crystal	symmetry	case	functional	remark	result	experiment
monoclinic Sn2SrO3	P21/m, No. 11	-	DFT (PBEsol)	-	calculated band gap E_g 1.16 eV	-
tetragonal TaBiBa2O6	P4/mmm, No. 123	-	r2SCAN meta-GGA	-	density 7.955 g/cm^3; ⟨d_NN⟩ 2.255 Å; cell length a 4.289 Å; c lattice constant 8.629 Å; average distance from the Ba site to its 12 nearest neighbors 3.043 Å	-
trigonal B3As2Sb	P3m1, No. 156	-	HSE06@PBE	-	calculated E_g^dir 2.284 eV	-
tetragonal Ruddlesden-Popper Hf2Sr3O7	-	+1.6% biaxial strain in the (001) plane	DFT (PBE)	-	hole conductivity effective mass (directional harmonic mean) 1.504 m_e; E(ε) − E(0) 6.713 meV/atom; ⟨σ_∥⟩ (tension positive) 4.301 GPa	-
PbFCl-type BaFI	-	-	DFT-LDA	doubtful	hole conductivity effective mass (directional harmonic mean) 0.811 m_e	-
15R-silicon carbide	R3m, No. 160	-1.2% biaxial strain in the (0001) plane	PET-OMAD-S+D3(BJ) (machine-learned potential)	-	mean atomic volume 10.0 Å^3/atom	unstrained SiC (P3m1): volume 10.34 Å³/atom (diffraction)
Ge3Sn3N8	R-3m	-1% biaxial strain in the (11-20) plane	SevenNet-l3i5 (machine-learned potential)	-	E(ε) − E(0) 2.744 meV/atom; ⟨σ_∥⟩ (tension positive) -3.732 GPa	-
α-cristobalite germania	-	+2% biaxial strain in the (001) plane, other dimensions held	MACE-MPA-0 (machine-learned potential)	-	E(ε) − E(0) 2.043 meV/atom; ⟨σ_∥⟩ (tension positive) 1.023 GPa	-
hexagonal WSeTe	P-6m2, No. 187	-	PBE+D3(BJ)	-	mean atomic volume 22.0 Å^3/atom	-
orthorhombic Al2TaScAs2	F222, No. 22	-	PET-OMAD-S (machine-learned potential)	-	mean atomic volume 16.6 Å^3/atom	-
tetragonal NbRuSr2O6	P4/mmm, No. 123	-	SevenNet-0 (machine-learned potential)	-	lowest Γ-point phonon frequency excluding acoustic modes (imaginary reported as negative) 56.70 cm^-1	-
trigonal GaSc2N3	P-3m1, No. 164	on the lattice of Sc2InN3	HSEsol	-	calculated band gap E_g 1.90 eV	-
orthorhombic ordered SrHf0.5Zr0.5O3	Amm2, No. 38	-	DFT (PBEsol)	-	heat of formation -3.38 eV per atom	-
monoclinic AlSc6N7	C2/m, No. 12	-	DFT (PBE)	doubtful: the gap is so narrow that the bands may be inverted	hole conductivity effective mass (directional harmonic mean) 0.367 m_e	-
corundum-type Ta2Mg4O9	-	+3% biaxial strain in the (11-20) plane	PET-OMat-S (machine-learned potential)	-	E(ε) − E(0) 15.94 meV/atom; ⟨σ_∥⟩ (tension positive) 7.331 GPa	-
cubic TiCs4Se4	P-43m, No. 215	-	DFT-LDA	without LO-TO splitting	highest optical phonon frequency at Γ 340 cm^-1	-
orthorhombic Sn2CuAu	Pnnm, No. 58	-	RPBE	-	electronic density of states near the Fermi level (within about 0.2 eV) 0.321 states/eV per atom	-
wurtzite MgS	P63mc	-	DFT (PBE)	-	bulk elastic modulus 55 GPa	MgS (Fm-3m): bulk modulus 78.9 GPa
tetragonal Zr2PbBaO6	P4/mmm, No. 123	-	r2SCAN meta-GGA	-	mean atomic volume 14.6 Å^3/atom	-
rhombohedral LiKBr3	R-3c, No. 167	-	PET-OMat-S (machine-learned potential)	without LO-TO splitting	highest optical phonon frequency at Γ 213 cm^-1	-
ScInAlN3	P-3m1	P-3m1 order with 17% unlike pairs	DFT (PBEsol)	-	bulk elastic modulus 213 GPa	-
monoclinic ordered Mg0.5Zn0.5O	Cm, No. 8	-	DFT (PBEsol)	-	heat of formation -2.10 eV per atom	-
monoclinic ordered Sn0.625Ge0.375	Cm, No. 8	Cm order with 38% unlike pairs	r2SCAN+D3(BJ)	-	calculated band gap E_g 0.00 eV	-
hexagonal ordered Sn0.5Ge0.5	P63/mmc, No. 194	at 4.5 GPa	DFT (PBE)	-	ΔH relative to the zinc blende (B3) phase 24.85 meV/atom	-
tetragonal HgCs2O2	I4/mmm, No. 139	+1% biaxial strain in the (001) plane	DFT (PBEsol)	-	mean atomic volume 28.8 Å^3/atom	unstrained HgCs2O2 (I4/mmm): volume 27.46 Å³/atom (diffraction)
monoclinic In3Sc2Y3N8	Pm, No. 6	+1.5% uniaxial strain along [010]	HSEsol	-	calculated E_g^dir 2.237 eV	-
rhombohedral BFO	R3c, No. 161	spins alternating (0001) planes	LDA+U	-	largest local spin magnetic moment μ_spin 4.119 μ_B	BiFeO3 (perovskite, R3c): ordered moment 3.7 μB (for Fe, neutron diffraction)
bcc iron	-	-	DFT-LDA	-	net spin moment 1.95 Bohr magnetons per atom	saturation moment per atom 2.22 μB (from saturation magnetisation)
rhombohedral Mn3SbO4F3	R3, No. 146	-	r2SCAN meta-GGA	-	net spin moment 0.00 Bohr magnetons per atom	-
WSe3	P6/mmm	-	PET-OMAD-S (machine-learned potential)	-	modulus of rigidity (Hill average) 27.47 GPa; VRH Young's modulus 71.96 GPa; C11 124.4 GPa; C12 34.36 GPa; C13 20.96 GPa; C33 168.7 GPa	-
tetragonal silver zinc tin sulfide	I-42m, No. 121	-	DFT (PBE)	-	cell length a 5.564 Å; c lattice constant 12.17 Å; density 4.654 g/cm^3; ⟨d_NN⟩ 2.436 Å; minimum first-shell coordination distance d_min of Sn 2.458 Å; maximum distance from Sn to its first-shell neighbors 2.458 Å	a = 5.786, c = 10.829 Å (pirquitasite, stannite type); Ag2ZnSnS4 (pirquitasite, I-4): density 4.822 g/cm³ (X-ray density, natural mineral)
orthorhombic PbSn2In3Li2	Pmmm, No. 47	+0.75% biaxial strain in the (001) plane	PET-MAD-S 1.6 (machine-learned potential)	-	mean atomic volume 24.4 Å^3/atom	-